Compound; Space group; Case; measured; Theory; Calculated minimum direct band gap [eV]
K₂Na₂STe; P4mm; -; -; DFT-r2SCAN; 2.548
Mg2CdZnSe4; Cm; -0.8% biaxial strain in the (001) plane; -; PBEsol+D3(BJ); 1.430
ScBr₂Cl; P1; -; -; PBE0; 5.288
LiZn2InO4; I-42m; -; -; evGW0@PBEsol; 2.803
RbTlSe (rubidium thallium selenide); R3m; -; -; DFT-HSE06; 2.262
LuSb₂O₄Cl; P4/mmm; +2.4% (100) biaxial strain; -; DFT-HSE06; 2.549
α-V₂O₅; Pmmn; +3% (100) biaxial strain; unstrained V2O5 (Pmmn): smallest direct gap 2.3 eV (powder, diffuse reflectance); DFT (LDA); 2.191
MgCdHg₃S₅ (magnesium cadmium mercury sulfide); R3m; -; -; DFT-PBEsol; 0.150